hexagonal Lu₂InGaO₆ in P6̄m2, hexagonal by SevenNet-0 (machine-learned potential) (remark: without LO-TO splitting) → top optical phonon 660 cm⁻¹
rhombohedral ZnGeN₂ in R3m, rhombohedral, biaxially strained by -0.8% in the (0001) plane by PW91 (remark: without LO-TO splitting) → top optical phonon 741 cm⁻¹ [experiment: unstrained ZnGeN2 (Pna21): highest zone-centre phonon = 785.9 cm⁻¹ (single crystal, polarized micro-Raman)]
C in R-3m, -1% uniaxial strain along [11-20] by LDA (remark: without LO-TO splitting) → top optical phonon 1671 cm⁻¹ [experiment: unstrained C (diamond, Fd-3m): highest zone-centre phonon = 1332 cm⁻¹ (single crystal, T2g, Raman)]
rhombohedral CsMgCl₃ in R3̄m, rhombohedral by SevenNet-0 (machine-learned potential) (remark: without LO-TO splitting) → top optical phonon 299 cm⁻¹
monoclinic Hf₂Zr₃VN₆ in C2, monoclinic by MACE-MPA-0 (machine-learned potential) (remark: without LO-TO splitting) → top optical phonon 499 cm⁻¹
α-Sn, -1.6% uniaxial strain parallel to [001] by PET-OMAD-S (machine-learned potential) (remark: without LO-TO splitting) → top optical phonon 186 cm⁻¹ [experiment: Sn (alpha (diamond cubic), Fd-3m): highest zone-centre phonon = 196.7 cm⁻¹ (film, 300 K, Raman mapping)]
ScGaAl2N4 in Cm, +1.6% biaxial strain in the (010) plane by PBE (remark: without LO-TO splitting) → top optical phonon 680 cm⁻¹
trigonal Pb₂MgSe₂Te in P3̄m1, trigonal, under uniaxial strain of +2.4% in the [0001] direction, other dimensions fixed by PBEsol (remark: without LO-TO splitting) → top optical phonon 207 cm⁻¹
hexagonal Y₂O₃ in P3̄m1, trigonal by MACE-MPA-0 (machine-learned potential) (remark: without LO-TO splitting) → top optical phonon 469 cm⁻¹ [experiment: Y2O3 (Ia-3): highest zone-centre phonon = 592 cm⁻¹ (powder, Raman)]
w-BN, biaxially strained by +2.4% in the (0001) plane by r2SCAN (remark: without LO-TO splitting) → top optical phonon 1112 cm⁻¹ [experiment: unstrained BN (hexagonal, AA' stacking, P63/mmc): highest zone-centre phonon = 1367 cm⁻¹ (infrared spectroscopy)]
trigonal Cd₄S₃Te in P3m1, trigonal by PET-MAD-S 1.6 (machine-learned potential) (remark: without LO-TO splitting) → top optical phonon 291 cm⁻¹
trigonal GeSi₂ in P3̄m1, trigonal by PBEsol (remark: without LO-TO splitting) → top optical phonon 488 cm⁻¹
SnCl4 in P2/c by PBE+D3(BJ) (remark: without LO-TO splitting) → top optical phonon 351 cm⁻¹
B1 GeC, biaxially strained by -3% in the (001) plane by GFN1-xTB (tight binding) (remark: without LO-TO splitting) → top optical phonon 62 cm⁻¹
rhombohedral ScZnInO₄ in R3m, rhombohedral, -1.6% uniaxial strain parallel to [112̄0] by SevenNet-l3i5+D3(BJ) (machine-learned potential) (remark: without LO-TO splitting) → top optical phonon 605 cm⁻¹
trigonal Al₄Se₃S in P3m1, trigonal by PET-OMAD-S+D3(BJ) (machine-learned potential) (remark: without LO-TO splitting) → top optical phonon 465 cm⁻¹
Mo6GaBi in Pm-3 by PET-OMAD-S (machine-learned potential) (remark: without LO-TO splitting) → top optical phonon 248 cm⁻¹
ZrSe2 in P-3m1, -4.5% uniaxial strain along [11-20], other dimensions held by GFN1-xTB (tight binding) (remark: doubtful: it relaxed to a cell whose proportions differ from the given one's by over 8%; without LO-TO splitting) → top optical phonon 211 cm⁻¹
tetragonal TiPt₂Pd in P4mm, tetragonal by PBE (remark: without LO-TO splitting) → top optical phonon 260 cm⁻¹
TaWRh3Co3 in P-4m2 by SevenNet-0 (machine-learned potential) (remark: without LO-TO splitting) → top optical phonon 199 cm⁻¹
1T-SnSe₂ in P3̄m1, trigonal, under uniaxial strain of +2.25% in the [112̄0] direction, other dimensions fixed by PET-OMat-S+D3(BJ) (machine-learned potential) (remark: without LO-TO splitting) → top optical phonon 239 cm⁻¹
orthorhombic KAg₂I₃ in Cmcm, orthorhombic by SevenNet-0 (machine-learned potential) (remark: without LO-TO splitting) → top optical phonon 131 cm⁻¹
rhombohedral YSc₂AlN₄ in R3̄m, rhombohedral by MACE-MPA-0 (machine-learned potential) (remark: without LO-TO splitting) → top optical phonon 647 cm⁻¹
trigonal Te in P3₁21, trigonal by SevenNet-l3i5 (machine-learned potential) (remark: without LO-TO splitting) → top optical phonon 103 cm⁻¹ [experiment: highest zone-centre phonon = 141.2 cm⁻¹ (powder, Raman)]